Ag4W5O17 (P-1) | HSE | net magnetization: 0.00 μB per atom
La3Tl (Pm-3m) | r²SCAN | calculated electronic band gap: 0.00 eV; vs experiment: band gap = 0 eV (L1_2, AuCu3 type, a metal, no gap)
ZnSiBi2 (I-42d), (3 1 2)-oriented surface | r2SCAN+rVV10 | surface energy: 0.60 J m⁻²
Y2SO6 (P2_12_12_1) | r²SCAN | mean atomic volume: 11.5 Å3/atom
Er4GeTe3 (Cmmm), (201) surface | r²SCAN | surface energy: 0.55 J m⁻²
RbPrO2 (R-3m) | r²SCAN | E_form: -2.77 eV atom⁻¹
Fe8N (I4/mmm) | r²SCAN | E_form: -0.06 eV atom⁻¹; vs experiment: Fe8N (phase not stated): formation enthalpy = -11.286 kJ/mol (298 K)
Fe11O12 (P-1) | HSE06, on the structure from r2SCAN+U | optical dielectric constant: 5.71
Ga4AsP3 (Amm2) | r2SCAN+rVV10 | density: 4.49 g/cm³ | E_compound − E_competing phases: 7 meV atom⁻¹ | crystal binding energy relative to isolated atoms: 3.72 eV atom⁻¹
Mg3CdS4 (R-3m) | HSEsol | E_form: -1.38 eV atom⁻¹
ZrTe (P-6m2) | r2SCAN+rVV10 | mean atomic volume: 24.0 Å3/atom; vs experiment: volume = 23.63 Å³/atom (diffraction)
CoGe2 (cobalt digermanide) (Fm-3m) | linear response in r2SCAN | electron-phonon coupling constant λ: 0.56